Computed values

We ran PBEsol on the (150) surface of Cu3Al4Si4 [Ibam] and found that its surface formation energy is 1.02 J/m2.
When CaGe2 [P-3m1] is calculated with G0W0 from r²SCAN, the inelastic lifetime τ of 2 eV electrons in the G0W0 approximation is 12.5 fs, the electron IMFP at 2 eV (G0W0) is 6.5 nm, the electron IMFP at 5 eV (G0W0) is 1.1 nm, the inelastic lifetime τ of 2 eV holes in the G0W0 approximation is 12.7 fs and the hole IMFP at 2 eV (G0W0) is 7.7 nm.
When Fe₂Mn [Fd-3m] is calculated with r²SCAN, the calculated density is 7.10 g cm⁻³, the decomposition energy (negative if stable) is 132 meV atom⁻¹, the cohesive energy of the solid is 4.05 eV/atom and the D(EF) is 0.76 per eV per atom.
We ran an optimally tuned hybrid with spin-orbit coupling on ThAlGa₃BaN₆ [P1] and found that its calculated energy gap is 3.42 eV.
When GaInLiAsTe₂ [Imm2] is calculated with r²SCAN+rVV10, the atomic volume is 28.8 A^3/atom.
We ran r²SCAN+rVV10 on strontium peroxide [C2/c] and found that its atomic volume is 14.3 A^3/atom. In the lab, SrO2 (I4/mmm) shows a volume of 13.76 Å³/atom (diffraction).
We ran r²SCAN on ReTa₄C₄ [I4/m] and found that its ρ(300 K) is 44.6 μΩ cm.
We ran r²SCAN+U on Ta₂TiO₆ [P4₂/mnm] and found that its wavenumber of the softest optical phonon is 52 cm⁻¹.
We ran r²SCAN on SrN₄ [Pnma] and found that its calculated density is 3.32 g cm⁻³, its decomposition energy (negative if stable) is 67 meV atom⁻¹ and its cohesive energy of the solid is 4.52 eV/atom.
We ran r²SCAN on Be₃Co₄Ti [Im-3m] (spin-orbit: if heavy) and found that its 300 K resistivity of 8-nm-wide square nanowires from r2SCAN, corrected for spin-orbit interaction where applicable is 15.4 μΩ cm.
We ran r²SCAN on Ir₄Ru₄La₃B₆ [Fmmm] and found that its calculated density is 11.43 g cm⁻³, its decomposition energy (negative if stable) is 7 meV atom⁻¹, its cohesive energy of the solid is 6.71 eV/atom and its D(EF) is 0.35 per eV per atom.
We ran r²SCAN on Pt₂Fe₆YbBaSb₂₄ [R-3] and found that its calculated density is 8.39 g cm⁻³ and its cohesive energy of the solid is 3.29 eV/atom.
We ran r²SCAN on Ir₃ScB [Pm-3m] and found that its calculated density is 15.05 g cm⁻³, its decomposition energy (negative if stable) is 92 meV atom⁻¹, its cohesive energy of the solid is 7.02 eV/atom and its D(EF) is 0.42 per eV per atom.
We ran a learned potential, harmonic, on a structure that the potential relaxed and DFT didn't on NF3 [P63mc] and found that its lowest Γ-point optical phonon frequency from a machine-learned potential (negative if imaginary) is 9 cm⁻¹, its ω_max(Γ) (MLIP, no LO-TO splitting) is 1054 cm⁻¹, its lowest vibrational wavenumber among modes that double the unit cell (machine-learned force field, negative when imaginary) is 21 cm⁻¹, its imaginary soft-mode frequency from an ML potential (most negative value, 0 if none) is 0 cm⁻¹, its maximum phonon frequency (machine-learning potential) is 1054 cm⁻¹ and its average phonon frequency from a machine-learning interatomic potential is 405 cm⁻¹.
When Bi₂AsS₂ [C2/m] is calculated with phonons at Γ and the response to a field (r²SCAN+rVV10), the DC dielectric constant specified in the AMSET settings is 41.3 and the effective phonon energy for polar optical scattering is 21 meV.
When Ta₄C₃P [P6₃/mmc] is calculated with r²SCAN+rVV10, the calculated density is 13.51 g cm⁻³, the decomposition energy (negative if stable) is 23 meV atom⁻¹, the cohesive energy of the solid is 8.28 eV/atom and the D(EF) is 0.21 per eV per atom.
When ZnRu₂Mo [Fm-3m] is calculated with HSE06, the formation energy is -0.18 eV/atom.
We ran HSE06+D3 on SbICl₂ [Pnma] and found that its calculated minimum direct band gap is 3.72 eV, its calculated density is 4.20 g cm⁻³ and its decomposition energy (negative if stable) is 29 meV atom⁻¹.
We ran an optimally tuned hybrid (PBE-based, with a spin-orbit correction) on Te₂SO₇ [Pmn2₁] and found that its calculated optimally tuned hybrid-functional separation between the lowest direct gap and the fundamental gap is 0.06 eV.
When ZrGeO4 [I41/amd] (temperature: 300) is calculated with r²SCAN, the phonon thermal conductivity along the c axis at 300 K from r2SCAN Boltzmann transport calculations is 15.48 W/m-K and the ratio of lattice thermal conductivity to coefficient of linear thermal expansion at 300 K (r2SCAN) is 5.25 MW/m.
When ordered NaSr₀.₅Ca₀.₅HgBi [I-42d] is calculated with HSE06, the calculated minimum direct band gap is 0.47 eV.
When HfGe2O6 [P42/mnm] is calculated with HSE06, the formation energy is -2.25 eV/atom.
When the (11-20) surface of ZnP2N4 [R-3] is calculated with r²SCAN, the ionisation energy is 5.55 eV.
When AuSi₂Sb₃ [Cc] is calculated with HSE06, the calculated energy gap is 0.00 eV.
We ran r²SCAN on La3Ti2Ge4N11 [P4] and found that its formation energy is -1.01 eV/atom.
We ran r²SCANh on Ga₂Te [P4₂/ncm] and found that its electronic contribution to the dielectric constant is 11.53, its lowest Γ-point optical vibrational wavenumber is 53 cm⁻¹ and its highest optical phonon frequency for q → 0 including the nonanalytic term is 304 cm⁻¹.
When Ti₃ScB₆ [Amm2] (spin-orbit: if heavy) is calculated with r²SCAN, the 300 K resistivity of 8-nm-wide square nanowires from r2SCAN, corrected for spin-orbit interaction where applicable is 18.2 μΩ cm.
When the (100) surface of LaSiAs2P [P21] is calculated with r²SCAN, the surface formation energy is 0.62 J/m2.
We ran r²SCAN+rVV10 on Hf(TeO3)2 [Pa-3] and found that its formation energy is -1.99 eV/atom.
When oxygen difluoride(001) [Aea2] is calculated with r²SCAN+rVV10, the surface formation energy is 0.10 J/m2.
We ran PBEsol on Ni₂ThSi₂ [I4/mmm] and found that its calculated density is 8.70 g cm⁻³, its decomposition energy (negative if stable) is 20 meV atom⁻¹ and its D(EF) is 0.53 per eV per atom. Measurements on it find a density of 8.49 g/cm³ (ThCr2Si2 type, X-ray density, X-ray diffraction).
We ran Boltzmann equation in r²SCAN+U on CrFeF₆ [R-3] (temperature: 300) (remark: without scattering by spins) and found that its isotropically averaged lattice contribution to the thermal conductivity at 300 K (DFT+U, r2SCAN functional) is 10.5 W/m-K, its lowest directional κL at 300 K (r2SCAN+U, phonon BTE) is 8.85 W/m-K and its κ_lat anisotropy ratio (max/min) at 300 K from BTE calculations using r2SCAN with a Hubbard U correction is 1.56.